Computed values

crystal & symmetry & method & result & measured \\
\hline
Al8Zn16Cu7NaS32 & I-42m & B3LYP & ΔEf -1.08 eV atom⁻¹ & - \\
2H-NbLiS2 & - & r2SCANh & V/N 15.7 A^3/atom & volume = 15.49 Å³/atom (diffraction) \\